DFT results

CrCo3(0001) slab (P6_3/mmc), 7.8 Å thick film / TM (remark: doubtful: it includes the strain energy of another functional's geometry) / γ_surf: 3.02 J m⁻²
LaFeSi3 (I4mm), (100) surface, 8.3 Å film / HSE06 (remark: doubtful: it includes the strain energy of another functional's geometry) / γ_surf: 1.44 J m⁻²
Fr2AgBiCl6 (Fm-3m), magnesium at the bismuth position, 1 out of 4 / r²SCAN / lattice parameter a: 10.71 angstrom / change in average atomic volume: -3.947 %
L12 Ni3Ge, platinum at the germanium position, 1 out of 8 / PBEsol / substitution energy: 1.80 eV
Mg3ZrAu2 (Pmc21), neutral Zr-on-Mg antisite (next to 5 Au, 4 Mg and 4 Zr), 24-atom cell, from the pure elements / PBEsol / E_f: 0.40 eV
Mg4YAg(001) slab (Pmma), 22.9 Å thick film / HSE06 / density of states within about 0.2 eV of the Fermi energy: 0.476 states/eV per atom
MgWRh2 (P4/mmm), (110) surface, 6.1 Å film / r2SCAN+SOC / γ_surf: 2.21 J m⁻²
B-Ta2O5 (C2/c), sodium at the tantalum position, 1 out of 8 / HSE06 / computed widest DOS gap near the Fermi level E_F: 2.269 eV / computed energy of the lowest unoccupied state relative to the highest occupied state: 2.269 eV / total spin magnetic moment of the cell: 4 μB / maximum spin magnetic moment on a single atom: 1.325 μB; vs experiment: undoped Ta2O5 (Amm2): band gap 4.0 eV (powder, diffuse reflectance)
antiperovskite Y3SnC, cadmium at the tin position, 1 out of 8 / optPBE-vdW / density of states within about 0.4 eV of the Fermi energy: 0.402 states/eV per atom
Ba2Au4Ga3Sn (P-4m2) / r²SCAN / lattice parameter a: 4.744 angstrom / c-axis lattice parameter: 10.54 angstrom
Tl2Cu2GeTe4 (Fmm2), neutral tellurium vacancy defect (site 2 of 2), 36-atom supercell / r²SCAN / average outward breathing displacement of the defect's nearest neighbours: 0.269 angstrom / maximum atomic displacement in the host lattice: 0.675 angstrom
ThAsS (P4/nmm), (101) surface, 3.6 Å film / PET-OMat-S (machine-learned potential) / γ_surf: 0.84 J m⁻²
AlPS3Se (P1), arsenic at the sulfur position (site 2 of 3), 1 out of 18 / r2SCAN+D3(BJ)-ATM / total spin magnetic moment of the cell: 1 μB / maximum spin magnetic moment on a single atom: 0.378 μB
Sc2S2Te (Immm), (010) surface, 12.6 Å film / rev-vdW-DF2 / CBM depth below vacuum: 4.46 eV
Ti5CrC2N4 (P1) / r²SCAN / lattice parameter a: 3.006 angstrom / lattice constant b: 5.193 angstrom / c-axis lattice parameter: 7.937 angstrom
Ti3CoZn2 (P4/mmm) / PBEsol+DMFT / largest persistent d-electron local moment in the paramagnet: 0.434 μB / maximum equal-time d-shell moment: 1.748 μB
Hf4TaNb2C7 (Cm) / PBEsol / average volume per atom: 11.6 Å^3/atom
CuSn2(100) slab (Pnma), 5.3 Å thick film / HSE06 (remark: doubtful) / electron work function: 4.18 eV
Sc3Pd2(100) slab (P4/mbm), 10.9 Å thick film / r2SCAN+rVV10 / computed electronic band gap: 0.00 eV
MgCd3Te4 (Amm2), Cu substituting for Cd (site 1 of 2), 1 in 12 / WC / substitution energy: 1.49 eV
Hf3TiC4 (C2/m), tantalum at the titanium position, 1 out of 6 / PBEsol / density of states within about 0.4 eV of the Fermi energy: 0.164 states/eV per atom
Ca4YSe5 (I4/m) / PBEsol / C33: 141.8 GPa / C44: 27.71 GPa / isotropic Poisson ratio (VRH): 0.232 / longitudinal sound velocity v_l (polycrystalline): 5.011 km s⁻¹ / transverse sound velocity v_t of the polycrystalline aggregate: 2.960 km s⁻¹ / Debye temperature from elastic constants: 336.0 K
Pb2HgS2I2 (C2/m), neutral antisite lead on the mercury sublattice, 35-atom supercell / HSE06 / computed widest DOS gap near the Fermi level E_F: 2.548 eV / computed energy of the lowest unoccupied state relative to the highest occupied state: 2.548 eV
Zr2TiSn2Se10 (P3m1), neutral Zr-on-Sn antisite (site 1 of 2), 45-atom cell, from the pure elements / MACE-MPA-0+D3(BJ) (machine-learned potential) / E_f: -2.30 eV
Ti2ZrMoTe8 (P2/m), 2D sheet, layer number N = 1 / LDA (remark: not the ground state; doubtful: the run may have ended in a false, metastable or unconverged electronic or spin state) / net magnetization: 0.04 μ_B/atom
ZrTaN3 (Pnma) / HSE06 / formation energy from the elements: -1.34 eV per atom
MnP-type PdSi (Pnma) / PBEsol / bulk modulus: 171 GPa
Na3GaI4 (I4/mmm), (100) surface, 6.4 Å film / r²SCAN / ionisation energy: 5.21 eV
Sc15TaPt4Pd8Zn4 (R3m) / TM / density of states within about 0.4 eV of the Fermi energy: 0.750 states/eV per atom
KRbLi2Te2 (P4mm) / HSE06 / average volume per atom: 31.3 Å^3/atom
La2Pd3AuSb4 (P-4m2), neutral antimony vacancy defect (site 1 of 3), 30-atom supercell, elemental reference states / HSE06 (remark: doubtful: it includes the strain energy of another functional's geometry) / E_f: 1.04 eV
Cd2HgZnTe4 (R3m), gallium at the mercury position, 1 out of 4 / HSE06 / computed widest DOS gap near the Fermi level E_F: 0.798 eV / computed energy of the lowest unoccupied state relative to the highest occupied state: 0.000 eV